DFT results

- TaWO4 (P-42_1m): GGA-PBEsol mean atomic volume 11.4 Å^3/atom
- CuPt-ordered GaAlAs2 (R3m), +2% biaxial strain in the (0001) plane: GFN1-xTB (tight binding) mean atomic volume 23.5 Å^3/atom
- MgSnC2N4 (C2/m): PET-OMAD-S (machine-learned potential) mean atomic volume 13.2 Å^3/atom
- rock-salt SnS (Fm-3m): GGA-PBE mean atomic volume 25.0 Å^3/atom [experiment: volume = 24.39 Å³/atom (diffraction)]
- NbMoN2 (P-6): PET-OMat-S (machine-learned potential) mean atomic volume 11.3 Å^3/atom
- InWO3 (Pm-3m): PET-OMat-S (machine-learned potential) mean atomic volume 13.5 Å^3/atom
- In2NiSn (Fm-3m): PET-OMat-S (machine-learned potential) mean atomic volume 22.0 Å^3/atom
- V2WMoS8 (Pmm2), +0.8% biaxial strain in the (010) plane: PBE+D3(BJ) mean atomic volume 17.1 Å^3/atom
- SnGeSi2O8 (Cmm2), -3% biaxial strain in the (001) plane: GGA-PBE mean atomic volume 9.2 Å^3/atom
- PbSiGe6 (Amm2): GFN1-xTB (tight binding) mean atomic volume 26.0 Å^3/atom
- FeCo4Ni (P3m1), +1% biaxial strain in the (0001) plane: optB88-vdW mean atomic volume 11.0 Å^3/atom
- ordered In0.5Al0.5P (P-4m2), +2% isotropic strain within the (001) plane: GFN1-xTB (tight binding) mean atomic volume 24.1 Å^3/atom